Computed values

Task: estimate the PBEsol result for Pb_Sc (site 4 of 4) in YSc4AlN6 (Pm) (1 out of 16) (remark: doubtful: it relaxed to a cell whose proportions differ from the given one's by over 8%).
Answer: calculated widest gap near the Fermi level 0.454 eV and calculated gap between filled and empty levels 0.000 eV

Task: estimate the SCAN+rVV10 result for a neutral Ag vacancy in Ti2AgAl3 (Amm2) (36-atom cell, from the pure elements) (remark: doubtful: it includes the strain energy of another functional's geometry).
Answer: formation energy 2.04 eV

Task: estimate the rVV10 result for BaMg2Ge2 (I4/mmm).
Answer: volume 25.5 Å³ per atom
When BaMg2Ge2 (I4/mmm) is measured, the volume is 24.71 Å³/atom (diffraction).

Task: estimate the r2SCAN+D3(BJ) result for neutral V_Se in NbBSe (R-3m) (24-atom host supercell).
Answer: mean outward shift of the defect site's first shell of neighbours 0.049 Å and largest shift of a host atom 0.049 Å

Task: estimate the LDA result for the (100) surface of RbKMgH4 (I4mm) (10.1 Å film).
Answer: electron affinity 0.88 eV

Task: estimate the LDA result for a sheet of ZrSe2 (P63mc) (thickness of 3 layers).
Answer: hole mass (harmonic mean over directions) 0.168 m_e

Task: estimate the HSE06 result for Fe_Pt in orthorhombic PtSi (1 out of 16).
Answer: substitution energy 1.48 eV

Task: estimate the mBEEF result for TiTaNbRh (P4mm).
Answer: density of states within about 0.2 eV of the Fermi level 0.684 states/eV per atom and mean Fermi velocity 3.868 10⁵ m/s

Q: What does HSE06 give for La3Co2In4 (P3)?
A: The density of states within about 0.4 eV of the Fermi level is 0.560 states/eV per atom.

Q: What does r2SCAN give for a neutral Lu interstitial in La2YLuO6 (R3) (30-atom cell) (remark: doubtful: the cell, or its vacuum, may be too small for this result)?
A: The calculated widest gap near the Fermi level is 2.575 eV.

Q: What does HSE12s give for Ta5Cu (P-1)?
A: The volume is 17.2 Å³ per atom.

Task: estimate the PBEsol result for the AgAlS2(100) surface (Pna21) (6.6 Å thick).
Answer: ionization energy 5.51 eV

Task: estimate the PBEsol result for Cd_Si in beta-Mg2SiO4 (1 out of 8).
Answer: substitution energy 9.39 eV

Task: estimate the PBEsol result for Sn_Si (next to 1 C) in GeSi6C (Amm2) (1 out of 24).
Answer: density of states within about 0.4 eV of the Fermi level 0.151 states/eV per atom

Q: What does r2SCAN give for neutral V_O in Ti6Ga2O (Fm-3m) (36-atom host supercell)?
A: The mean outward shift of the defect site's first shell of neighbours is -0.046 Å and the largest shift of a host atom is 0.046 Å.

Task: estimate the r2SCAN result for the TiRhCuSn(110) surface (F-43m) (8.8 Å thick).
Answer: calculated band gap 0.00 eV

Q: What does r2SCAN give for Sn_Au in Ni4AuIn (F-43m) (1 out of 4) (remark: not the ground state; doubtful)?
A: The density of states within about 0.4 eV of the Fermi level is 1.017 states/eV per atom.

Task: estimate the PET-OMat-S (machine-learned potential) result for neutral V_C (next to 1 Mo, 2 Ti and 3 Zr) in Zr2TiMoC4 (C2/m) (32-atom host supercell, chemical potentials taken from the elemental phases).
Answer: formation energy 0.40 eV

Task: estimate the r2SCAN+rVV10 result for neutral V_O in CaCoTeO6 (P312) (27-atom host supercell, chemical potentials taken from the elemental phases).
Answer: formation energy 2.10 eV

Task: estimate the PBEsol result for the β-RbCrCl3(100) surface (C2/m) (6.0 Å thick) (remark: not the ground state).
Answer: electron affinity 3.00 eV

Task: estimate the N12 result for ordered Cd0.2Mg0.8O (I-4) (remark: doubtful).
Answer: hole mass (harmonic mean over directions) 3.802 m_e

Q: What does r2SCAN give for In2SnTe (I-42d)?
A: The lattice constant a is 6.606 Å and the lattice constant c is 13.40 Å.

Task: estimate the r2SCAN+SOC result for Y3ScO (Pm-3m).
Answer: density of states within about 0.4 eV of the Fermi level 1.157 states/eV per atom

Task: estimate the HISS result for EuCu2Al (C2/m).
Answer: calculated band gap 0.00 eV

Q: What does BEEF-vdW give for MgAg8Sn2 (C2/m) (remark: doubtful: it includes the strain energy of another functional's geometry)?
A: The formation energy is -0.02 eV per atom.

Q: What does r2SCAN give for neutral V_Nb in TiNbNi2Si4 (P4mm) (32-atom host supercell)?
A: The mean outward shift of the defect site's first shell of neighbours is -0.046 Å and the largest shift of a host atom is 0.090 Å.

Q: What does HSE06 give for SrRuPb2O6 (P21/c)?
A: The density of states within about 0.4 eV of the Fermi level is 0.136 states/eV per atom, the spin polarisation near the Fermi level is 93.83 % and the largest spin moment on one atom is 1.579 μB.

Q: What does PBEsol give for Ba2PtPdGa6 (R-3m)?
A: The density of states within about 0.4 eV of the Fermi level is 0.295 states/eV per atom.

Task: estimate the r2SCAN result for the Ta2NbCo9(0001) surface (R-3m) (6.2 Å thick).
Answer: calculated band gap 0.00 eV

Task: estimate the r2SCAN result for P_S (site 2 of 3) in MoVS3Se (Pmm2) (1 out of 12) (remark: doubtful: it includes the strain energy of another functional's geometry).
Answer: substitution energy 1.68 eV

Q: What does HSE06 give for neutral V_Ba in Ba2TiNbO6 (Fm-3m) (40-atom host supercell)?
A: The density of states within about 0.4 eV of the Fermi level is 0.159 states/eV per atom.

Task: estimate the PBEsol result for a sheet of InSbSe3.
Answer: lattice constant a 3.931 Å, lattice constant b 6.815 Å and height between the outermost atoms 6.883 Å